TaMoNiAl9 (R3)
functional: r2SCAN
lattice constant a: 4.873 Å
lattice constant c: 26.28 Å
density: 5.332 g/cm³
mean distance to the nearest neighbour: 2.670 Å
shortest distance from Ta to its first shell of neighbours: 2.726 Å
longest distance from Ta to its first shell of neighbours: 2.815 Å

BeZn2Se2Te (P3m1)
functional: HSE06
lattice constant a: 4.013 Å
lattice constant c: 19.69 Å
density: 5.143 g/cm³
mean distance to the nearest neighbour: 2.391 Å
shortest distance from Te to its first shell of neighbours: 2.455 Å
longest distance from Te to its first shell of neighbours: 2.636 Å

BaCu₂TiS₄ (I222), under 1.5 GPa
functional: HSE06
lattice constant a: 6.010 Å
lattice constant b: 7.280 Å
lattice constant c: 8.084 Å
density: 4.136 g/cm³
mean distance to the nearest neighbour: 2.330 Å
shortest distance from S to its first shell of neighbours: 2.194 Å

Fe₅CoPd₂Ni₂ (P4/mmm), (001)-plane biaxial strain: +1%
functional: PBEsol
lattice constant a: 2.623 Å
lattice constant c: 17.24 Å
density: 9.354 g/cm³
mean distance to the nearest neighbour: 2.506 Å
shortest distance from Fe to its first shell of neighbours: 2.422 Å
longest distance from Fe to its first shell of neighbours: 2.647 Å

Pb2CdSnTe4 (R3m), at 1.5 GPa
functional: HSE06
lattice constant a: 4.465 Å
lattice constant c: 43.37 Å
density: 7.692 g/cm³
mean distance to the nearest neighbour: 3.121 Å
shortest distance from Sn to its first shell of neighbours: 3.131 Å
longest distance from Sn to its first shell of neighbours: 3.143 Å

Sr₂Bi₂O₂Se₃ (C2/m)
functional: HSE06
lattice constant a: 13.59 Å
lattice constant b: 4.094 Å
lattice constant c: 9.621 Å
density: 6.414 g/cm³
mean distance to the nearest neighbour: 2.444 Å
β of the conventional cell: 123.5 °

C₆H₃F₅O₃Se (P-1), under 0.5 GPa
functional: r²SCAN+D3(BJ)
lattice constant a: 4.599 Å
density: 2.519 g/cm³
mean distance to the nearest neighbour: 1.278 Å
shortest distance from Se to its first shell of neighbours: 1.655 Å
longest distance from Se to its first shell of neighbours: 1.962 Å
change in volume: -2.905 %

X2-Y2SiO5 (C2/c)
functional: r2SCAN
lattice constant a: 14.44 Å
lattice constant b: 6.740 Å
lattice constant c: 10.43 Å
density: 4.423 g/cm³
mean distance to the nearest neighbour: 1.845 Å
β of the conventional cell: 122.2 °
expt.: a = 14.406, b = 6.728, c = 10.421 Å (diffraction, on the paper's own axes), density = 4.54 g/cm³

Cd₂OTe (I-42d)
functional: r2SCAN
lattice constant a: 5.809 Å
lattice constant c: 11.37 Å
density: 6.378 g/cm³
mean distance to the nearest neighbour: 2.382 Å
shortest distance from Cd to its first shell of neighbours: 2.229 Å
longest distance from Cd to its first shell of neighbours: 2.229 Å

Nb₈Ni₃Pt (C2/m)
functional: r2SCAN
lattice constant a: 8.403 Å
lattice constant b: 7.162 Å
lattice constant c: 6.641 Å
density: 9.758 g/cm³
mean distance to the nearest neighbour: 2.652 Å
β of the conventional cell: 108.4 °

Hf₂FeCo₆ (C2/m), (010)-plane biaxial strain: +3%
functional: PBEsol
lattice constant a: 4.774 Å
lattice constant b: 7.816 Å
lattice constant c: 6.368 Å
density: 11.15 g/cm³
mean distance to the nearest neighbour: 2.428 Å
shortest distance from Fe to its first shell of neighbours: 2.290 Å

Pb₃SeSI₂ (Cm)
functional: HSE06
lattice constant a: 14.29 Å
lattice constant b: 4.350 Å
lattice constant c: 8.447 Å
density: 6.326 g/cm³
mean distance to the nearest neighbour: 2.949 Å
β of the conventional cell: 99.53 °